Simulation summary

We ran r2SCAN+rVV10 on triclinic cesium silver chloride CsAg₃Cl₆ (P1) and found that its cell volume per atom is 25 Å³ per atom.

When monoclinic cerium vanadium tungsten nitride Ce₂VWN₆ (P2₁/c) is calculated with r²SCAN, the cell volume per atom is 12 Å³ per atom.

When monoclinic C₄H₅CoN₉ (P2₁/c) is calculated with r2SCAN+rVV10, the cell volume per atom is 10 Å³ per atom. In experiments on C4H5CoN9 (P21/c), the volume is 10.83 Å³/atom (293 K, diffraction).

When orthorhombic Sr₄Rh₃Zn intermetallic (Pmm2) is calculated with r²SCAN, the cell volume per atom is 28 Å³ per atom.